## NbRh (space group P21/m), (110) surface, 9.5 Å film
HSE06 hybrid DFT results
work function: 4.25 eV

## MgIr4(110) slab (space group #87), 12.9 Å thin film
DFT (PBEsol) results
work function: 5.20 eV

## Pt3Al (space group P4/mbm), Rh substituting for Al, 1 in 8
r2SCAN meta-GGA results
lattice constant a: 5.509 Å
lattice constant c: 7.784 Å
mean distance from the doped site to its 10 nearest neighbours: 2.764 Å
change in volume per atom: 0.117 %

## In5N2PAs2 (space group #160)
DFT (PBEsol) results
lowest optical phonon at the zone centre (negative if imaginary): 30.87 cm⁻¹

## Rb2Na3Br5 (space group C2/m), (010) surface, 6.7 Å film
HSE12s results
computed band gap: 4.42 eV

## NbWMo2(110) slab (space group #216), 4.5 Å thin film
MACE-MPA-0 (machine-learned potential) results
surface energy: 2.62 J/m2

## La4Cd2Zn2Sb3PO4 (space group #42)
DFT (PBEsol) results
formation energy: -1.78 eV/atom

## Cu10In5B5Se18Br2 (space group P1), middle pair
r2SCAN meta-GGA results
interaction energy of the pair (negative for attraction): -0.722 eV

## SrMgZn2Si2 (space group P-3m1)
r2SCAN meta-GGA results
formation energy: -0.29 eV/atom

## Bi2Se2Te, selenium-site sulfur (6-fold site) in a sheet, substitution level 1/14
r2SCAN meta-GGA results
remark: doubtful
electron affinity: 4.49 eV

## Hf2PtSe4Te2 (space group #8), 2D sheet, 2 layers thick
HSE06+D3 results
computed smallest direct gap: 0.833 eV

## FeSn2 (space group #140)
optPBE-vdW results
remark: not the ground state
density of states within about 0.4 eV of the Fermi level: 0.665 states/eV per atom
spin polarisation near the Fermi level: -26.98 %
largest spin moment on one atom: 1.805 μB
experimental value: ordered moment 1.7 μB (for Fe, 5 K, magnetic structure in MAGNDATA)

## SrCa7Ni4 (space group P1)
HSE06 hybrid DFT results
density of states within about 0.4 eV of the Fermi level: 0.571 states/eV per atom

## TaRhNiZn(100) slab (space group #119), 5.8 Å thin film
HISS results
density of states within about 0.2 eV of the Fermi level: 0.375 states/eV per atom

## WPt8 (space group I4/mmm), (001) surface, 5.8 Å film
r2SCAN+SOC results
remark: doubtful: it includes the strain energy of another functional's geometry
surface energy: 2.35 J/m2

## GaAl4PAs4 (space group #1), arsenic-site silicon (site 4 of 4), substitution level 1/12
BEEF-vdW results
remark: doubtful: it includes the strain energy of another functional's geometry
substitution energy: 2.04 eV